Formula  Symmetry  Case  Theory  Result  expt.
α-BeI2  Ibam, no. 72  -  LDA  min. optical phonon freq. at Γ (imag. as negative) 45.18 cm⁻¹  -
NaNbO3  R3m, no. 160  -  GW (G₀W₀@LDA)  computed energy gap 3.98 eV  NaNbO3 (Pbcm): band gap = 3.4 eV (approximate typical value)
Li3O6SbZn2  C2/m, no. 12  -  AM05  average volume per atom 9.8 Å³ per atom  -
Bi3GeSbTe7  P3m1, no. 156  -1.5% isotropic strain within the (0001) plane  rev-vdW-DF2  average volume per atom 32.5 Å³ per atom  -
As3Mg3V2  R32, no. 155  -  PBEsol  net magnetic moment μ 0.55 μ_B/atom  -
CCdO3  Pnma, no. 62  -  PBEsol  computed minimum direct energy gap 2.102 eV  -
B3 OZn  -  -1% isotropic strain within the (111) plane  LDA+U  average volume per atom 10.6 Å³ per atom  unstrained OZn (P63mc): volume = 11.90 Å³/atom (293 K, diffraction)
ordered Sn0.2Si0.8C  I-4m2, no. 119  -0.75% isotropic strain within the (100) plane  GFN1-xTB (tight binding)  computed energy gap 1.79 eV  -